CoO [C2] | r²SCAN+U | volume: 9.8 Å³/atom; vs lab value: CoO (Fm-3m): volume = 9.65 Å³/atom (diffraction)
CoLa₃Sb₄Te₂ [P4/nmm] | DFT (r2SCAN) | volume: 28.9 Å³/atom
RbIBr₂ [Pnma] | r²SCAN+rVV10 | volume: 36.1 Å³/atom
SnCdNa₂Se₄ [I4̄] | r²SCAN+rVV10 | volume: 29.5 Å³/atom
CaNaAs [F4̄3m] | hybrid DFT (HSE06) | volume: 27.8 Å³/atom
MnCuNaSe₂ [P2₁/m] | DFT-PBE | volume: 20.9 Å³/atom
Bi₂OS₂ [P4/nmm] | DFT-PBE | volume: 22.6 Å³/atom
CaPt2B2 [Fddd] | DFT-PBE | volume: 15.7 Å³/atom
Mn₃Si₂O₉H₄ [P31m] | DFT-PBE | volume: 10.9 Å³/atom
VRu₂Sb [Fm3̄m] | DFT (r2SCAN) | volume: 15.1 Å³/atom
Mo₂N [Pnnm] | DFT-PBE | volume: 12.2 Å³/atom; vs lab value: Mo2N (I41/amd): volume = 11.76 Å³/atom (diffraction)
TmScF6 [P-6] | DFT (r2SCAN) | volume: 11.7 Å³/atom
PbF2 [Fm-3m] | r²SCAN+rVV10 | volume: 17.1 Å³/atom; vs lab value: volume = 17.38 Å³/atom (diffraction)
La₂OCl₄ [P2₁/m] | r²SCAN+rVV10 | volume: 22.9 Å³/atom
AlCuMn₂Ba₂P₄ [Pccm] | DFT (r2SCAN) | volume: 20.9 Å³/atom
Nb4Tl2C3 [P-3m1] | DFT (r2SCAN) | volume: 15.1 Å³/atom
CaIr4Ge4 [I422] | DFT (r2SCAN) | volume: 18.6 Å³/atom
AgI8Br [P1] | r²SCAN+rVV10 | volume: 37.9 Å³/atom
TiTlS₂ [R3m] | r²SCAN+rVV10 | volume: 20.8 Å³/atom
In₂BaTe₄ [Cccm] | r²SCAN+rVV10 | volume: 37.8 Å³/atom
SrI₂ [Pbca] | HSEsol | volume: 40.6 Å³/atom; vs lab value: volume = 41.45 Å³/atom (diffraction)
BiPd₆Sc [Fm3̄m] | DFT (r2SCAN) | volume: 16.4 Å³/atom
AlZnCsF₆ [Imma] | DFT-PBE | volume: 15.2 Å³/atom
Ca4BiBr5 [C2/m] | DFT (r2SCAN) | volume: 34.1 Å³/atom
ScNbAl6 [P4/mmm] | DFT (r2SCAN) | volume: 16.6 Å³/atom
Na2VS2F [P-3m1] | DFT (r2SCAN) | volume: 16.2 Å³/atom
Al2Se3 [Cc] | HSEsol | volume: 24.4 Å³/atom; vs lab value: volume = 24.63 Å³/atom (diffraction)
Cm₆WO₁₂ [R3̄] | DFT (r2SCAN) | volume: 14.8 Å³/atom
SbAsTe₃ [R3c] | r²SCAN+rVV10 | volume: 36.6 Å³/atom
UO₂I₂ [Cmmm] | HSE06+D3 | volume: 29.6 Å³/atom
Mg₂LaLi [Fm3̄m] | DFT (r2SCAN) | volume: 26.7 Å³/atom
VFe₃O₆ [Pc] | r²SCAN+U | volume: 10.2 Å³/atom